First-principles data

HSE12s run on BaSeF6 (space group #5), at the lattice parameters of BaSF6 finished: strong-absorption onset (α = 10 μm⁻¹) = 6.422 eV, reflectance (589 nm) = 6.066 %, n at 589 nm = 1.653, imaginary refractive index (589 nm) = 0.000, n at 193 nm = 2.501, imaginary refractive index (193 nm) = 0.127
PET-MAD-S 1.6 (machine-learned potential) run on CsAg2CdF5 (space group #71) finished: V/N = 17.4 Å³ per atom
EAM (force field) run on FeCo3Pt (space group #11) finished: V/N = 11.7 Å³ per atom
MACE-MPA-0 (machine-learned potential) run on FeGaAl (space group #47) finished: Voigt–Reuss–Hill shear modulus = 67.54 GPa, Young's modulus (Voigt–Reuss–Hill average) = 168.2 GPa, Poisson's ratio from the Hill-averaged bulk and shear moduli = 0.245, v_L (polycrystal) = 6.004 km/s, transverse sound velocity v_t of the polycrystalline aggregate = 3.488 km/s, elastic Debye temperature θ_D = 465.1 K
r²SCAN run on Cu6Hf2TaAs6 (space group P-31m), +1.5% biaxial strain in the (11-20) plane finished: calculated E_gap = 0.00 eV
r²SCAN run on Ga2AlAs3 (space group #119), +1.2% biaxial strain parallel to (001) finished: lowest ω_opt(Γ) (< 0 if imaginary) = 79.50 cm⁻¹
GGA-PBEsol run on Sr2HfNbS6 (space group P4/mmm) finished: V/N = 22.8 Å³ per atom
r²SCAN run on Rh4NiAg5 (space group #156) finished: near-Fermi-level density of states (DOS, window half-width ≈ 0.2 eV) = 0.811 states/eV per atom, spin polarization near the Fermi level = -17.42 %, largest atomic spin magnetic moment = 0.906 μ_B
HSE run on Fr2NiF6 (space group #225), -0.75% biaxial strain parallel to (001) finished: D_calc = 5.328 g/cm3, mean nearest-neighbor separation = 2.110 Å, smallest first-neighbour distance of fluorine = 1.778 Å, distance from F to its farthest first-shell neighbor = 1.779 Å
MACE-MPA-0 (machine-learned potential) run on Y2Pt3PdGa2 (space group #156) (remark: without LO-TO splitting) finished: ω_max(Γ) = 183 cm⁻¹
r²SCAN run on Ag3GeF7 (space group #160), +3% uniaxial strain parallel to [11-20] finished: conduction-band effective mass = 0.47 m_e
r²SCAN run on GaCoF6 (space group R-3), +0.75% uniaxial strain along [0001] finished: lattice parameter a = 4.904 Å, unit-cell edge length c = 13.32 Å, D_calc = 4.356 g/cm3, mean nearest-neighbor separation = 1.900 Å, smallest first-neighbour distance of gallium = 1.899 Å, distance from Ga to its farthest first-shell neighbor = 1.899 Å
GGA-PBEsol run on SrPt2SiGe (space group #107) (remark: without LO-TO splitting) finished: ω_max(Γ) = 309 cm⁻¹
r2SCAN+rVV10+SOC run on LiGeBiSe3 (space group #6) (remark: doubtful: it includes the strain energy of another functional's geometry) finished: ΔE relative to the P3m1 ordered structure (33% unlike pairs) = 7.294 meV atom⁻¹
PBEsol+DMFT run on beta-FeB finished: largest long-lived d-shell local moment in the paramagnetic state = 0.911 μ_B, largest instantaneous d-shell magnetic moment = 1.911 μ_B, mass enhancement m*/m = 2.305
DFT-LDA run on PbPd6Bi (space group #123) (remark: doubtful: the k-mesh, or the interpolation on it, may be too coarse) finished: near-Fermi-level density of states (DOS, window half-width ≈ 0.2 eV) = 0.496 states/eV per atom
r²SCAN run on CaAgF4 (space group I4/mcm) finished: ΔE_f = -2.77 eV per atom
PET-OMat-S+D3(BJ) (machine-learned potential) run on CS2 (space group Pa-3) finished: bulk modulus B_0 = 6 GPa
r2SCAN+D3(BJ) run on SiS2 (space group P63/mmc) finished: strong-absorption onset (α = 10 μm⁻¹) = 2.141 eV, reflectance (589 nm) = 27.89 %, n at 589 nm = 3.172, imaginary refractive index (589 nm) = 0.434, n at 193 nm = 3.304, imaginary refractive index (193 nm) = 2.478
HSE run on Ni3Pt4Cu (space group #123) finished: near-Fermi-level density of states (DOS, window half-width ≈ 0.2 eV) = 0.337 states/eV per atom, spin polarization near the Fermi level = -29.88 %, largest atomic spin magnetic moment = 1.340 μ_B
GGA-PBEsol run on FeCo2Ga (space group Fm-3m) finished: V/N = 11.2 Å³ per atom; vs experiment: volume = 11.80 Å³/atom (diffraction)
CHGNet 0.3.0 (machine-learned potential) run on reidite (ZrSiO4) (space group I41/a), +1.5% biaxial strain in the (110) plane finished: ΔE vs. the undeformed cell = 5.102 meV atom⁻¹, average in-plane stress (tensile positive) = 5.035 GPa
HSE12 run on Cr2OTeCl2 (space group #59), at 1 GPa finished: largest atomic spin magnetic moment = 3.267 μ_B
GW (G₀W₀@r2SCAN) run on CuAlTe2 (space group #43) finished: calculated E_gap = 2.10 eV; vs experiment: CuAlTe2 (I-42d): band gap = 2.06 eV